PET-MAD-S 1.6 (machine-learned potential) run on ZrTiIr in Imma finished: bulk modulus B = 131 GPa
LDA run on Sc3Ga in Pm-3m finished: V/N = 19.3 Å3/atom
TM run on Ta₃WFe₂ in P4/mmm finished: magnetic moment = 0.24 μB/atom
rev-vdW-DF2 run on NbOBr₃ (niobium(V) oxybromide) in Aem2, in the VOBr₃ lattice finished: CBM effective mass = 5.57 m_e
PET-MAD-S 1.6 (machine-learned potential) run on Ga6AlN6Sb in R3m finished: V/N = 13.5 Å3/atom
r2SCAN-L run on Li₈Ag in I4/mmm finished: R at 589 nm = 92.66 %, RI at 589 nm = 0.209, extinction coefficient κ (λ = 589 nm) = 3.152, RI at 193 nm = 0.540, extinction coefficient κ (λ = 193 nm) = 0.913
HSE06 run on YGaI₂Cl₂ in P1̄ (remark: doubtful) finished: CBM effective mass = 1.31 m_e
PBEsol run on ordered MgS₀.₂Te₀.₈ in Imm2 (remark: without LO-TO splitting) finished: highest phonon wavenumber at q = 0 (without LO–TO splitting) = 329 cm-1
PET-OMAD-S (machine-learned potential) run on ordered Cu₂GeSe₁.₅S₁.₅ in Pm (remark: without LO-TO splitting) finished: highest phonon wavenumber at q = 0 (without LO–TO splitting) = 349 cm-1
HSE06 run on Sn₃Ge₃Se₅Te in P4mm finished: theoretical bandgap = 0.38 eV
optB86b-vdW run on Pt2CoPdNi4Si4 in Amm2 finished: electronic density of states near the Fermi level (within about 0.4 eV) = 0.361 states/eV per atom
rVV10 run on SiH₃Cl (chlorosilane) in Cmc2₁ finished: V/N = 14.9 Å3/atom
HISS run on LaI₃ (lanthanum triiodide), atomically thin sheet finished: electron affinity (EA) = 3.54 eV
r²SCAN run on CdAs2 in Pna21 finished: CBM effective mass = 0.18 m_e; vs expt.: CdAs2 (I4122): electron mass = 0.2 m_e
r2SCAN+rVV10 run on HfMoSn₂Se₈ in C2/m, -2.25% (010) biaxial strain, out-of-plane dimension fixed finished: magnetic moment = 0.16 μB/atom
MACE-MPA-0 (machine-learned potential) run on Cd₆SnSSe₆ in R3m finished: E_form = -0.48 eV atom⁻¹
PET-OMat-S+D3(BJ) (machine-learned potential) run on ordered InGaTe₁.₅S₁.₅ in Cm finished: E_form = -0.44 eV atom⁻¹
SCAN run on Ag₂O (argentous oxide) in R3̄m (remark: doubtful: it includes the strain energy of another functional's geometry) finished: E_form = -0.05 eV atom⁻¹; vs expt.: Ag2O (Pn-3m): formation enthalpy = -31.05 kJ/mol (298.15 K)
r²SCAN run on ordered MnHgS₁.₅Te₀.₅ in Pmmm (remark: not the ground state) finished: mass per unit volume = 7.035 g cm⁻³, mean nearest-neighbour distance = 2.706 Å, lattice constant a = 3.869 Å, length of lattice vector b = 5.757 Å, c-axis lattice parameter = 7.788 Å, mean bond length between the Mn site and its 6 nearest neighbours = 2.789 Å
HSE06 run on ordered Cs₀.₅Rb₀.₅BrCl₂ in R3̄m finished: lattice constant a = 6.295 Å, c-axis lattice parameter = 23.63 Å, mass per unit volume = 3.194 g cm⁻³, mean nearest-neighbour distance = 2.665 Å
SCAN0 run on Rb₃K₃Cd₆AsP₅ in P31m finished: theoretical minimum direct band gap = 1.609 eV
r²SCAN run on BiV₂F₉ in P321 finished: magnetic moment = 0.33 μB/atom
SevenNet-l3i5 (machine-learned potential) run on LaCoGe in I4₁md finished: shear modulus (VRH average) = 14.91 GPa, aggregate Young's modulus Y (VRH) = 42.42 GPa, C11 = 109.7 GPa, C12 = 77.45 GPa, C13 = 86.80 GPa, C33 = 102.3 GPa
PBEsol run on CuPTe₃ in P4₂/mnm, (001) plane strained biaxially by -0.75% finished: theoretical bandgap = 0.00 eV
vdW-DF3-opt2 run on Zr4HfSiN2 in P-6m2 finished: E_form = -1.15 eV atom⁻¹
optPBE-vdW run on ScCdIn₂ in P4/mmm finished: electronic density of states near the Fermi level (within about 0.2 eV) = 0.392 states/eV per atom, average band velocity magnitude at EF = 7.133 10⁵ m/s
optB86b-vdW+U run on baddeleyite-type titania finished: V/N = 10.0 Å3/atom; vs expt.: volume = 8.68 Å³/atom (diffraction)
r²SCAN run on VAu₂ in Cmcm, (010) plane strained biaxially by +2.4% (remark: doubtful) finished: energy difference ΔE with respect to the unstrained lattice = 15.90 meV per atom, half-trace of the in-plane stress tensor (compression negative) = 5.884 GPa
BEEF-vdW run on Nb₆WSi in Pm3̄ finished: E_form = -0.19 eV atom⁻¹
PBEsol run on LaSn in Cmcm, +1.5% shear strain between [100] and [010] finished: electronic density of states near the Fermi level (within about 0.2 eV) = 0.830 states/eV per atom, average band velocity magnitude at EF = 3.238 10⁵ m/s, energy difference ΔE with respect to the unstrained lattice = 0.568 meV per atom, τ = 0.391 GPa
r2SCAN+rVV10 run on Ru₄IrNi in P3m1 finished: V/N = 13.1 Å3/atom
MACE-MPA-0 (machine-learned potential) run on ordered Mg₀.₂₅Cd₀.₂₅Zn₀.₅O in Pm finished: shear modulus (VRH average) = 31.88 GPa, aggregate Young's modulus Y (VRH) = 87.01 GPa, Voigt-Reuss-Hill Poisson ratio ν_VRH = 0.365, aggregate compressional wave velocity VP = 5.397 km/s, transverse acoustic velocity vT in polycrystalline form = 2.490 km/s, elastic Debye temperature θD = 351.8 K